Simulation summary

wurtzite CdSe in P63mc, -1.2% biaxial strain in the (0001) plane
functional: PET-OMAD-S (machine-learned potential)
volume: 27.8 Å³/atom
experiment: unstrained CdSe (P63mc): volume = 28.05 Å³/atom (diffraction)